Computed values

compound	space group	case	measured	theory	remark	electron band mass [m_e]
CaMgF₄	Cmc2₁, No. 36	at 8 GPa	-	DFT (PBE)	-	0.63
Na₄SeSO₈	F222, No. 22	uniaxial strain ε = -3.6% along [100]	-	DFT (r2SCAN)	-	0.64
InAlO3	R3c	on the lattice of BiAlO3	-	DFT (PBEsol)	-	0.24
BiTeCl	P6₃mc, No. 186	uniaxial strain ε = +1.5% along [0001]	BiTeCl (P63mc): electron mass = 0.191 m_e (doped, in the basal plane, Shubnikov-de Haas oscillations)	r²SCAN+D3(BJ)	-	0.21
Ti3SiO8	P2/m	-3.6% biaxial strain in the (001) plane	-	LAK	doubtful	1.10
ordered GeSn₁.₅Si₀.₅N₄	Pm, No. 6	under biaxial strain of -1.5% in the (100) plane	-	DFT (PBE)	-	0.20
ordered Hf₀.₂₅Zr₀.₅Ti₀.₂₅O₂	Pm, No. 6	under biaxial strain of +2.4% in the (001) plane, other dimensions fixed	-	DFT (PBEsol)	doubtful	3.34
K₄ZnP₂	C222₁, No. 20	-	-	DFT (LDA)	-	0.25
HfZrGeTiO8	I-4	-	-	mBJ	-	3.28
ordered Zr₀.₅Ti₀.₅O₂	Cm, No. 8	-	-	DFT (PBEsol)	doubtful	4.31
GdGa₃O₆	Cm, No. 8	-	-	DFT (PBEsol)	-	0.27
Au₂O₃	Fdd2, No. 43	-	-	DFT (PBEsol)	-	0.93
LaFeGa₂O₆	I4̄2m, No. 121	-	-	DFT (PBE)	-	1.72
Ga3Al3As2Sb4	Cm	-0.8% biaxial strain in the (100) plane	-	MS2	-	0.14
ordered CaZr₀.₅Ti₀.₅O₃	P4/mmm, No. 123	constrained to the Sr₂ZrTiO₆ lattice	-	DFT (PBEsol)	doubtful	0.68
Ce₂SnO₆	P3̄m1, No. 164	-	-	DFT (LDA)	-	2.15
Al₅InWO₁₂	P1, No. 1	-	-	DFT (PBE)	-	2.92
SnGeSiO₆	P2, No. 3	-	-	DFT (PBEsol)	-	0.50
defect chalcopyrite HgGa₂Se₄	-	under biaxial strain of +1% in the (001) plane	-	DFT (PBEsol)	-	0.10
ScLuTa₂O₈	P2, No. 3	+3% axial strain along [001] at fixed cross-section	-	DFT (PBEsol)	doubtful	2.48
AgAlS₂	P3m1, No. 156	+2% axial strain along [11̄00] at fixed cross-section	-	AM05	doubtful	0.38
ordered ZnS₀.₂₅Se₀.₂₅Te₀.₅	P4̄2m, No. 111	-	-	DFT (PBEsol)	-	0.10
KTlCl₂	P3̄m1, No. 164	-	-	DFT (PBE)	-	0.47
Sr₂ZrSnO₆	P4/m, No. 83	under biaxial strain of -1% in the (001) plane	-	DFT (PBE)	-	0.44
ScGa₄AlN₆	Cm, No. 8	-	-	DFT (PBEsol)	-	0.26
GaAl₂As₃	Cm, No. 8	Cm site ordering, fraction of unlike pairs = 39%	-	DFT (r2SCAN)	doubtful	0.33
cubic K₃Sb	-	at 3 GPa	-	PBE+D3	-	0.17
SnZn₄S₅	R3m, No. 160	-	-	DFT (PBE)	-	0.19
BePb₃S₃Se	R3m, No. 160	-	-	DFT (PBEsol)	-	0.61
ordered Mg₀.₅Zn₀.₅O	Ima2, No. 46	uniaxial strain ε = +2.25% along [010]	-	vdW-DF-C09	-	0.25
CsTlCl₃	Fm3̄m, No. 225	+2% axial strain along [111] at fixed cross-section	-	DFT (r2SCAN)	-	0.31
SrCaSi	Pnma, No. 62	under biaxial strain of +1% in the (001) plane	-	DFT (r2SCAN)	-	0.28